First-principles data

yttrium thallium indium selenide Y4TlInSe2 in P-6m2, hexagonal, (10-10) facet | r2SCAN meta-GGA | non-dissociative NH3 adsorption energy with the r2SCAN functional: -1.02 eV
Cd4Te2SeS in I-4 | r²SCAN+rVV10 | bulk modulus K: 50 GPa
Cl2CrF in Immm, orthorhombic | r²SCAN+U+rVV10 | bulk modulus K: 37 GPa
rubidium manganese hydride Rb2MnH6 in Fm-3m, cubic | r²SCAN+rVV10 | net magnetic moment μ: 0.00 Bohr magnetons per atom
O6Si2W in C2/c, monoclinic | r²SCAN+U | crystal density: 5.02 g/cm^3 | formation energy ΔE_cp relative to the most competing phases: 84 meV/atom
CrGe8As7Te20 in Cm | r²SCAN+rVV10 | crystal density: 6.27 g/cm^3 | formation energy ΔE_cp relative to the most competing phases: 33 meV/atom | cohesive energy: 3.03 eV atom⁻¹
LuCuAl intermetallic in Imma, orthorhombic | r2SCAN meta-GGA | net magnetic moment μ: 0.00 Bohr magnetons per atom
baddeleyite-type hafnia | r²SCAN+rVV10 | average volume per atom: 11.4 Å^3/atom; vs experiment: volume 11.53 Å³/atom (diffraction)
scandium antimonide Sc5Sb2 in Cmcm, orthorhombic, compare: mixture | PBEsol against the same mixture relaxed again | formation energy with respect to competing phases (PBEsol): 16 meV/atom
hafnium silicide Hf5Si4 in P41212, tetragonal, Ti as a dilute alloying solute | r2SCAN meta-GGA | solution enthalpy ΔH_sol of titanium: -0.88 eV | enthalpy of dissolution per Ti atom at saturation: 0.09 eV | ΔV per Ti atom: -4.9 Å3
PrSeF in P4/nmm | r²SCAN+rVV10 | crystal density: 6.70 g/cm^3 | formation energy ΔE_cp relative to the most competing phases: -20 meV/atom
V3Ni12Al in P-6m2 | r2SCAN meta-GGA | max. atomic moment: 0.59 μB | magnetization: 0.10 T | abs((N_↑ − N_↓)/(N_↑ + N_↓)) at E_F: 27 % | energy of the lowest non-ferromagnetic order relative to the ferromagnetic state: 22 meV per magnetic atom